DFT results

Nb4Ta3 [I4/mmm], biaxially strained by +0.75% in the (110) plane / DFT-PBEsol / lowest q = 0 optical phonon frequency ν_opt (minus sign if imaginary): 36.69 cm-1
N3Cl [Cmc2_1], under 2 GPa / HSE06+D3 / calculated E_gap: 3.68 eV
Al3Cu2Ti3 [P3m1] / hybrid DFT (HSE06) / DOS within ~0.2 eV of E_F: 0.308 states/eV per atom / spin polarization ratio near the Fermi energy: -55.69 % / maximum spin magnetic moment on a single atom: 1.207 μB
MoHfCN [Pmn2_1] / PET-MAD-S 1.6 (machine-learned potential) (remark: without LO-TO splitting) / highest Γ-point phonon frequency: 670 cm-1
CuC2N3 [Cmcm], biaxially strained by +1% in the (001) plane / rVV10 / volume: 13.7 Å³/atom
InCdLaSr [F-43m] / DFT-PBEsol / Θ_D (elastic): 203.2 K
Cu2ZnSnS4 [I-4] / DFT-PBEsol (remark: without LO-TO splitting) / highest Γ-point phonon frequency: 339 cm-1 [observed: highest zone-centre phonon 352 cm⁻¹ (single crystal, polarised Raman scattering)]
In2Al2SbAs3 [P-4m2], +0.75% uniaxial strain along [001] / vdW-DF3-opt2 (remark: doubtful: the gap is so narrow that the bands may be crossed or inverted) / calculated E_gap: 0.08 eV
PdSrF6 [Fm-3m], biaxially strained by +2% in the (001) plane / DFT-PBEsol / average high-frequency dielectric constant: 2.233 / long-wavelength refractive index n_∞ averaged over polarisation directions: 1.494 / double refraction (n_e − n_o): 0.005
double perovskite InNaCs2Br6 / PBEsol+D3(BJ) (remark: doubtful: it includes the strain energy of another functional's geometry) / formation energy from the elements: -1.68 eV/atom
Al2Mg2CaN4 [Cm] / DFT-PBEsol / directional harmonic mean hole mass ⟨1/m_h*⟩⁻¹: 1.117 m_0 / VRH shear modulus G: 78.10 GPa / polycrystalline Young's modulus (Hill): 196.1 GPa / Poisson's ratio from the Hill-averaged bulk and shear moduli: 0.255 / longitudinal wave velocity of the polycrystalline aggregate: 8.804 km s⁻¹
GaAlTa8Ge2 [P422] / DFT (r2SCAN) / DOS within ~0.4 eV of E_F: 0.544 states/eV per atom
CSe [Pnma] / vdW-DF2 / volume: 31.1 Å³/atom
MgTe [F-43m] / HSE06+BSE / n_BSE(589 nm): 2.744
RhMn3As [P-4m2] / LDA+SOC / DOS within ~0.4 eV of E_F: 1.125 states/eV per atom / maximum spin magnetic moment on a single atom: 2.556 μB / largest orbital moment magnitude on any atom: 0.043 μB
MoWTa2P4 [P-6m2] / DFT (r2SCAN) / DOS within ~0.2 eV of E_F: 0.438 states/eV per atom
Ga5InSr4Si2 [Imm2] / hybrid DFT (HSE06) / DOS within ~0.4 eV of E_F: 0.297 states/eV per atom
AuAgBaSiSe4 [C2] / TM (remark: doubtful: it includes the strain energy of another functional's geometry) / enthalpy of mixing ΔH_mix from the I222 end members BaAu2SiSe4 and BaAg2SiSe4: 0.451 meV atom⁻¹
In4Al2P3Sb3 [P3m1] / AM05 / volume: 28.3 Å³/atom
Sr4SbBiO [I4mm] / MACE-MPA-0+D3(BJ) (machine-learned potential) / lowest q = 0 optical phonon frequency ν_opt (minus sign if imaginary): 58.06 cm-1
PdCs2H3Cl [Amm2] / DFT-PBEsol / effective mass of electrons: 0.41 m_0
Ag4CaP2 [R-3m] / r²SCAN+SOC / DOS within ~0.2 eV of E_F: 0.079 states/eV per atom
Al3B2As5 [R3m], lattice fixed to that of Ga3B2As5 / DFT (r2SCAN) / lowest q = 0 optical phonon frequency ν_opt (minus sign if imaginary): 55.94 cm-1
CaAgRbH4 [I4mm], lattice fixed to that of RbKCaH4 / hybrid DFT (HSE06) / calculated E_gap: 2.78 eV